Computed values

Within DFT (LDA), CoNiSi4 (R-3m) (-0.75% uniaxial strain along [0001]) is found to have a mean atomic volume of 12.3 Å3/atom.
Si₂GeSn (Pmma, No. 51) (uniaxial strain ε = -0.8% along [100]) was studied in DFT-PBE, where its calculated band gap equals 0.00 eV.
Within PET-OMAD-S (machine-learned potential), WReO6 (Pmma) is found to have a mean atomic volume of 13.5 Å3/atom.
Experiment gives SiO2 (P41212) a volume of 14.36 Å³/atom (301 K, diffraction). Within PET-OMAD-S (machine-learned potential), alpha-cristobalite SiO₂ is found to have a mean atomic volume of 14.9 Å3/atom.
Within DFT (LDA), LuTaO₄ (lutetium tantalum oxide) (I4̄m2, No. 119) (remark: without LO-TO splitting) is found to have a highest phonon wavenumber at q = 0 (without LO–TO splitting) of 720 cm-1.
Within HSEsol, WMo₃S₃Te₅ (Cm, No. 8) (+3.6% shear deformation between [010] and [001]) is found to have a calculated band gap of 0.90 eV.
Within GFN1-xTB (tight binding), In₅P₄As (I4̄, No. 82) is found to have a bulk modulus B of 65 GPa.
Within DFT-r2SCAN, InAgO (indium silver oxide) (Cmme, No. 67) (remark: doubtful: the average over energy may be far from the value at the Fermi level itself, and can even change the other way) is found to have a N(E) within ~0.4 eV of E_F of 0.117 states/eV per atom.